Computed values

r2SCAN+rVV10 gives Se (selenium) (Pbam) a V/N of 25.0 Å³/atom. Experimentally, Se (P21/c) has a volume of 30.28 Å³/atom (diffraction).
r2SCAN meta-GGA predicts that NiCuGa (Cm) has a V/N of 11.8 Å³/atom.